First-principles data

Task: estimate the DFT-PBE result for CoNiGeSi (Pmc2₁).
Answer: volume 13 Å³/atom

Q: What does MACE-MPA-0 (machine-learned potential) give for zinc metal (Zn) (Cmcm)?
A: The volume is 15 Å³/atom.
As measured, Zn (P63/mmc) has a volume of 15.21 Å³/atom (diffraction).

Task: estimate the DFT (LDA) result for Sn2SbBr (R-3m).
Answer: volume 30 Å³/atom

Q: What does PET-OMAD-S (machine-learned potential) give for HgZnSnS₄ (I-4)?
A: The volume is 24 Å³/atom.

Task: estimate the DFT-PBEsol result for CdAs2O6 (P-31m).
Answer: volume 11 Å³/atom
In the lab, it shows a volume of 10.91 Å³/atom (293 K, diffraction).

Task: estimate the PW91 result for B1 indium mononitride.
Answer: volume 13 Å³/atom
As measured, InN (P63mc) has a volume of 15.39 Å³/atom (diffraction).

Task: estimate the DFT-PBEsol result for Co₂NiSi₆ (I4/mmm).
Answer: volume 13 Å³/atom

Task: estimate the DFT-PBEsol result for ordered Hf₀.₅Ti₀.₅O₂ (P4/nbm).
Answer: volume 10 Å³/atom

Q: What does PET-OMat-S (machine-learned potential) give for MgCdHgZnTe4 (I-4)?
A: The volume is 34 Å³/atom.

Task: estimate the PW91 result for Sr₂OsH₆ (Fm-3m).
Answer: volume 12 Å³/atom

Q: What does MACE-MPA-0 (machine-learned potential) give for ordered Hf₀.₅Zr₀.₅SnO₄ (I-4)?
A: The volume is 12 Å³/atom.

Q: What does r2SCAN+rVV10 give for zirconium cobalt trihydride (ZrCoH₃) (Cmcm) (remark: doubtful)?
A: The volume is 8 Å³/atom.

Task: estimate the DFT-PBE result for MgAg (C2/m).
Answer: volume 19 Å³/atom
When MgAg (Pm-3m) is measured, the volume is 18.16 Å³/atom (diffraction).

Q: What does RPBE give for zinc-blende InSb (F-43m)?
A: The volume is 38 Å³/atom.
In the lab, InSb (F-43m) shows a volume of 33.85 Å³/atom (diffraction).

Task: estimate the vdW-DF result for MgO (Fm-3m).
Answer: volume 10 Å³/atom
Experiment gives MgO (Fm-3m) a volume of 9.35 Å³/atom (300 K, diffraction).

Task: estimate the MEAM (force field) result for Mn2FeCo5 (I4/mmm).
Answer: volume 11 Å³/atom

Q: What does DFT-PBE give for wolfram (W) (Im-3m)?
A: The volume is 16 Å³/atom.
When it is measured, the volume is 15.85 Å³/atom (diffraction).

Q: What does SevenNet-0+D3(BJ) (machine-learned potential) give for ordered K₀.₇₅Rb₀.₂₅NaTe (P-43m)?
A: The volume is 39 Å³/atom.

Task: estimate the DFT-PBEsol result for Li₃AlGa₂S₃Se₃ (Cm).
Answer: volume 17 Å³/atom

Q: What does DFT-PBEsol give for ordered W₀.₅Mo₀.₅Si₂ (C2/m)?
A: The volume is 13 Å³/atom.

Task: estimate the PBE+D3(BJ) result for rhombohedral BiI3 (R-3).
Answer: volume 42 Å³/atom
Measurements on it find a volume of 42.23 Å³/atom (diffraction).

Task: estimate the MACE-MPA-0 (machine-learned potential) result for ordered AgAl₀.₅Ga₀.₅Te₂ (I-4).
Answer: volume 32 Å³/atom

Q: What does PET-OMAD-S+D3(BJ) (machine-learned potential) give for SrCaAsBr (P4/mmm)?
A: The volume is 27 Å³/atom.

Task: estimate the DFT (r2SCAN) result for Ba₆N₂BiAs (Fm-3m).
Answer: volume 33 Å³/atom

Q: What does PET-OMAD-S (machine-learned potential) give for AuMgPt₄ (Pm)?
A: The volume is 15 Å³/atom.

Q: What does PBE+D3(BJ) give for ordered Zn₀.₅Hg₀.₅I₂ (P-4m2)?
A: The volume is 38 Å³/atom.

Task: estimate the DFT-PBEsol result for NiPdCo₄S₈ (F-43m).
Answer: volume 14 Å³/atom

Q: What does PBE+D3(BJ) give for ZrSSe (P3m1)?
A: The volume is 23 Å³/atom.

Q: What does PBE+D3(BJ) give for NaPO2 (Imm2)?
A: The volume is 15 Å³/atom.

Q: What does DFT-PBE give for TiMo₃CN (Imm2)?
A: The volume is 12 Å³/atom.

Task: estimate the DFT-PBE result for ordered Zn₀.₇₅Cd₀.₂₅Te (P-43m).
Answer: volume 31 Å³/atom

Task: estimate the DFT (LDA) result for C49 TiSi2 (Cmcm).
Answer: volume 14 Å³/atom
Experimentally, TiSi2 (Fddd) has a volume of 14.14 Å³/atom (diffraction).